First-principles data

According to r2SCAN+U, VRhO4 (#12) has a density of 4.95 g/cm³ and an energy above competing phases of 23 meV/atom. At the HSE level, Al7GeV7BO28 (#1) shows a theoretical band gap of 2.53 eV. At the RPBE level, a (101) slab of ZnTiSb2 (#122) (remark: relaxed again to a volume 11% larger than its try's) shows an adsorption energy of H by RPBE of -0.21 eV. According to r²SCAN, Nb16CsC8P4Se8 (#187) has a net moment of 0.00 μB per atom. At the r²SCAN level, InBO3 (#155) shows an energy of formation of -2.20 eV per atom. According to r²SCAN, TiThN2 (#59) has a density of 9.49 g/cm³, a cohesive energy of 6.82 eV/atom and a states at Fermi level of 0.266 per eV per atom. According to GGA-PBEsol, Zr11N12 (#164) has a density of 7.11 g/cm³, an energy above competing phases of 51 meV/atom and a states at Fermi level of 0.26 per eV per atom. At the r²SCAN level, Fe2Co2O3N (#35) shows a largest atomic moment of 3.29 μB, a magnetisation of 0.00 T and a lead of parallel spins over the best other order of -259 meV per magnetic atom. According to r2SCAN+D4, SiAs2Te4 (#166) has a density of 6.07 g/cm³, an energy above competing phases of 124 meV/atom and a states at Fermi level of 0.03 per eV per atom. At the r²SCAN level, Th2CsTe3 (#194) shows a bulk modulus of 34 GPa. At the HSE level, fluorite-type BaF2 shows a theoretical least direct gap of 8.87 eV and a theoretical band gap with spin-orbit coupling of 8.74 eV. As measured, it has a smallest direct gap of 11.0 eV (far-UV reflectance) and a band gap of 10.5 eV. According to r2SCAN+rVV10, VPtKO4 (#136) has a volume of 17.2 Å³ per atom.